First-principles data

| Formula | Space group | Case | Theory | Remark | E_vac − E_CBM [eV] | expt. |
|---|---|---|---|---|---|---|
| BiSbTe3 | - | neutral missing tellurium atom (v_Te) (next to 1 Bi and 2 Sb) in a sheet, supercell of 20 atoms | DFT (PBEsol) | doubtful | 4.43 | - |
| chalcopyrite AgGaSe2(110) slab | No. 122 | 8.4 Å thick layer | vdW-DF2 | - | 4.48 | - |
| monoclinic ordered Hf0.5Ti0.5O2(100) slab | No. 12 | 5.0 Å thick layer | PW91 | - | 3.67 | - |
| α-quartz GeO2(0001) slab | No. 154 | 5.7 Å thick layer | DFT (PBEsol) | - | 6.06 | - |
| CsTlP2S6 | Imm2 | (100) surface, 10.6 Å film | DFT (PBEsol) | - | 4.12 | - |
| monoclinic AuCuF2O4 | No. 5 | two-dimensional structure, layer count 1 | r2SCAN+D3(BJ) | - | 6.13 | - |
| WSSe | R3m | sheet, 2 layers | DFT-LDA | doubtful | 4.82 | - |
| zinc-blende ZnS | F-43m | (110) surface, 9.6 Å film | DFT-LDA | - | 4.14 | electron affinity = 3.8 eV ((110) face, photoemission ionisation energy minus band gap) |
| Sc3InAlN5 | Imm2 | (010) surface, 6.7 Å film | r2SCAN meta-GGA | - | 2.74 | - |
| LiSbO3 | R-3 | (11-20) surface, 10.4 Å film | r2SCAN+D3(BJ) | - | 4.82 | - |
| ilmenite NaO3Sb(11-20) slab | - | 8.0 Å thick layer | HSE06@PBE | - | 4.54 | - |
| Bi2InSbTe6 | Pm | sheet, 2 layers | DFT-LDA | doubtful | 5.08 | - |
| ordered Mo0.25W0.75S2 | - | two-dimensional structure | DFT (PBE) | - | 3.91 | - |
| tetragonal LaO8Si2Ta(100) slab | No. 119 | 10.3 Å thick layer | DFT (PBEsol) | - | 3.97 | - |
| rhombohedral GaS | No. 160 | two-dimensional structure, thickness of 4 layers | PBE+D4 | doubtful | 3.95 | - |
| FeAsCl | Pmn21 | (010) surface, 17.2 Å film | DFT (PBE) | doubtful | 4.64 | - |
| rhombohedral ordered Hg0.4Zn0.6S0.8Se0.2(11-20) slab | No. 160 | 5.9 Å thick layer | HSE06 hybrid DFT | - | 3.85 | - |
| orthorhombic BrCuTe | No. 70 | two-dimensional structure, thickness of 2 layers | PBE+D3(BJ) | - | 4.20 | - |
| MgZnO2 | P3m1 | (11-20) surface, 6.5 Å film | DFT (PBEsol) | - | 3.56 | - |
| Ga2SeS | P-3m1 | sheet, 4 layers | PBEsol+D3(BJ) | - | 4.14 | - |
| cubic F2Sr(311) slab | - | 10.6 Å thick layer | WC | - | 0.69 | - |
| rhombohedral ordered Ga0.4Al0.6Sb(11-20) slab | No. 160 | 4.4 Å thick layer | DFT (PBE) | - | 3.75 | - |
| trigonal ordered CdSe0.5Te0.5(11-20) slab | No. 156 | 6.8 Å thick layer | PBE+D3 | - | 3.98 | - |
| monoclinic AuNaO2(100) slab | No. 12 | 8.9 Å thick layer | DFT-LDA | - | 5.07 | - |